PET-OMAD-S (machine-learned potential) gives B2 MgAg in Pm-3m (+1.5% biaxial strain in the (001) plane) an atomic volume of 17.8 A^3/atom. Measurements on unstrained MgAg (Pm-3m) find a volume of 16.85 Å³/atom (diffraction).